Simulation summary

Compound, Space group, Case, Functional, Remark, Volume [Å³ per atom], observed
ScLaSi2, "Amm2, No. 38", -, PET-OMat-S (machine-learned potential), -, 22.4, -
B3PAsSb, "Cm, No. 8", -, GGA-PBEsol, -, 14.2, -
MgSrZnN2, "I4mm, No. 107", -, PET-OMat-S (machine-learned potential), -, 16.6, -
ZrGe2O6, P-31m, -, WC, -, 10.5, -
K2AlInTe4, "I-42m, No. 121", -, HSE, -, 34.2, -
CdZnAl4O8, "F-43m, No. 216", -, GGA-PBEsol, -, 10.0, -
chalcopyrite copper gallium selenide, "I-42d, No. 122", -, r2SCAN+D3(BJ)-ATM, -, 21.5, "volume = 21.76 Å³/atom (293 K, diffraction)"
Al2Ga2P2AsSb, "Pmm2, No. 25", -, SCAN, -, 22.9, -
In7N2P4As, R3m, -, r2SCAN+D4, -, 22.8, -
Mg3Nb2O8, C2/m, -4.5% uniaxial strain along [001], HISS, -, 11.4, -
ZnS2C2O6F6, "R-3, No. 148", -, rVV10, -, 12.9, -
HfNb2WP4, "Pmm2, No. 25", -, HISS, -, 15.6, -
AgAl7, Pmmm, -, LDA, -, 16.0, -
Pt2Ag3, "R-3m, No. 166", -, r²SCAN, -, 16.2, -
CsSbTe2, "R3m, No. 160", -, HSE03, -, 39.5, -
Al2O3 (aluminium oxide), "R3m, No. 160", -, GGA-PBEsol, -, 9.1, Al2O3 (R-3c): volume = 8.48 Å³/atom (diffraction)
Sn6Si3Ge, "R3m, No. 160", -, PET-OMAD-S (machine-learned potential), -, 28.7, -
PbZn4Se5, "Imm2, No. 44", -, PET-OMat-S+D3(BJ) (machine-learned potential), -, 25.2, -
GaAl2P2As, Imm2, -, HSE, -, 21.2, -
A15 Ti3Pd, -, -, EAM (force field), -, 17.6, -
B20 CoSi, P213, -, WC, -, 10.7, -
Zn4SSe2Te, "I-42m, No. 121", -2% [001] uniaxial strain, Stillinger-Weber (force field), -, 23.4, -
MgLaMn2Al, "F222, No. 22", -, PET-OMat-S (machine-learned potential), doubtful: it relaxed to a cell whose proportions differ from the given one's by over 8%, 20.9, -
Cu3Au-type CrPt3, -, (001) in-plane biaxial strain of +1.5%, HSE, -, 14.9, unstrained CrPt3 (Pm-3m): volume = 14.52 Å³/atom (diffraction)